Computed values

Fe6PtNi2 intermetallic (P-3m1, #164)
functional: HISS
remark: doubtful: it relaxed to a cell whose proportions differ from the given one's by over 8%
magnetic moment per atom: 2.30 Bohr magnetons per atom

rocksalt CaO, ε_biax = -2.4% in the (110) plane
functional: rigid-ion Morse (force field)
volume: 13.2 A^3/atom
experiment: unstrained CaO (Fm-3m): volume 13.94 Å³/atom (298 K, diffraction)

In3GaPAs3 (Cm, #8), ε_biax = -2% in the (001) plane
functional: SevenNet-0 (machine-learned potential)
E_strain: 5.316 meV per atom
half-trace of the in-plane stress tensor (compression negative): -1.565 GPa

Hf4FeZn3 intermetallic (P4/mmm, #123), ferromagnetic (100) planes stacked antiferromagnetically
functional: PBEsol
magnetic moment per atom: 0.00 Bohr magnetons per atom

Y4PdAu2Zn intermetallic (R-3m, #166)
functional: r²SCAN+SOC
average DOS within approximately ±0.2 eV of the Fermi level: 0.517 states/eV per atom

D019 Fe3Ga (P63/mmc), spins up-up-down
functional: TM
average DOS within approximately ±0.2 eV of the Fermi level: 1.030 states/eV per atom
spin polarization ratio near the Fermi energy: 15.27 %
max. atomic spin moment ms: 2.293 μ_B
ΔE vs. the FM-start solution: 232.6 meV per Fe atom
experiment: Fe3Ga (Fm-3m): ordered moment 1.5 μB (for Fe, 298 K, site A)

HfVMoGa4 intermetallic (I-4m2, #119)
functional: LDA
average DOS within approximately ±0.2 eV of the Fermi level: 0.544 states/eV per atom

NpCo2 intermetallic (Fd-3m, #227), ε_biax = +0.75% in the (001) plane
functional: PBEsol
volume: 12.9 A^3/atom
experiment: unstrained NpCo2 (Fd-3m): volume 14.56 Å³/atom (diffraction)

palladium copper telluride PdCu2Te6 (P-31m, #162), ε_biax = +1.5% in the (0001) plane
functional: HSE06
computed energy band gap: 0.00 eV

PtNi7 (P-6m2)
functional: MS-B86bl
computed energy band gap: 0.00 eV

Sb4S3 (R-3m, #166)
functional: SevenNet-l3i5 (machine-learned potential)
remark: doubtful: it includes the strain energy of another functional's geometry
formation energy: -0.14 eV per atom

C2H6Hg2O6Se2 (C2/c, #15), 6 GPa
functional: DD-RSH-CAM
computed energy band gap: 4.29 eV

K2TaBr6 (Fm-3m)
functional: MACE-MPA-0 (machine-learned potential)
remark: without LO-TO splitting
top zone-centre optical mode: 192 cm^-1

wurtzite MgTe, shear strain of +5.4% between the [1-100] and [11-20] directions
functional: r²SCAN+rVV10
hole effective mass (harmonic mean over directions): 0.562 mₑ
E_strain: 3.801 meV per atom
τ_shear: 0.675 GPa

C6H6N2OS2 (P2_1, #4)
functional: rVV10
volume: 11.2 A^3/atom
experiment: volume 11.79 Å³/atom (203 K, diffraction)

iron nickel boride FeNi2B (Pnma, #62), ε_biax = +0.5% in the (001) plane
functional: SevenNet-0 (machine-learned potential)
volume: 9.7 A^3/atom

CdCu2ZnO4 (Imm2)
functional: HSE06
computed energy band gap: 0.00 eV

TiRh (P4/mmm), +2% biaxial strain in the (001) plane, other dimensions held
functional: r²SCAN+rVV10
average DOS within approximately ±0.2 eV of the Fermi level: 1.228 states/eV per atom
⟨vF⟩: 3.506 10⁵ m/s
E_strain: 15.00 meV per atom
half-trace of the in-plane stress tensor (compression negative): 8.009 GPa

zirconium platinum sulfide ZrPt3S8 (P-3m1, #164)
functional: r²SCAN+D3(BJ)
computed lowest direct bandgap: 1.099 eV

Nb4Ga3 (P6/mmm), +0.5% uniaxial strain along [1-100]
functional: SG4
average DOS within approximately ±0.2 eV of the Fermi level: 0.841 states/eV per atom
E_strain: 0.206 meV per atom
uniaxial stress σ (positive in tension): 1.009 GPa

Pt4Cu3AgPb8 intermetallic (P-3m1, #164)
functional: r2SCAN
D_calc: 12.75 g/cm³
mean distance to the closest neighbouring atom: 2.758 angstrom
a-axis length: 8.738 angstrom
unit-cell parameter c: 5.391 angstrom
⟨dNN⟩ (Pb site, 6-fold coordination): 2.861 angstrom

molybdenum vanadium silicide Mo2VSi2 (P4/mbm, #127), +2.4% biaxial (001) strain at constant perpendicular cell length
functional: r2SCAN
mean distance to the closest neighbouring atom: 2.525 angstrom
smallest first-neighbour distance of vanadium: 2.577 angstrom
distance from V to its farthest first-shell neighbor: 2.577 angstrom

rubidium cobalt oxide RbCo3O6 (C2/m, #12), ε_biax = -2% in the (010) plane
functional: HSE06
magnetic moment per atom: 0.20 Bohr magnetons per atom

beta-KrF2, 2 GPa
functional: r²SCAN+D3(BJ)
hole effective mass (harmonic mean over directions): 1.848 mₑ

InPS2Se2 (P1, #1)
functional: HSE06
formation energy: -0.40 eV per atom

Ir2Sb5O12 (C2/m)
functional: MS1
remark: doubtful: the average over energy may be far from the value at the Fermi level itself, and can even change the other way
average DOS within approximately ±0.4 eV of the Fermi level: 0.201 states/eV per atom

D022 VPt3 (I4/mmm), -1.5% biaxial strain in the (100) plane
functional: r2SCAN
volume: 14.6 A^3/atom
experiment: unstrained VPt3 (I4/mmm): volume 14.36 Å³/atom (diffraction)

Lu4NO3 (Pm-3m, #221)
functional: vdW-DF-C09
incompressibility: 171 GPa

Pt2NiCoAl6 intermetallic (P3m1, #156)
functional: vdW-DF2
remark: doubtful: it includes the strain energy of another functional's geometry
formation energy: -0.71 eV per atom

yttrium platinum germanide YPt2Ge2 (P4/nmm, #129), 9 GPa
functional: PBEsol
min. optical phonon freq. at Γ (imag. as negative): 57.41 cm^-1

Mg2Y3 (P4/mmm), at 1.5 GPa
functional: r2SCAN
reflectance at 589 nm: 53.60 %
refractive index at a wavelength of 589 nm: 2.832
absorption index k at 589 nm: 3.119
absorption index k at 193 nm: 1.783

calcium tungsten sulfide CaWS4 (P2/c, #13)
functional: WC
effective mass of electrons: 1.17 mₑ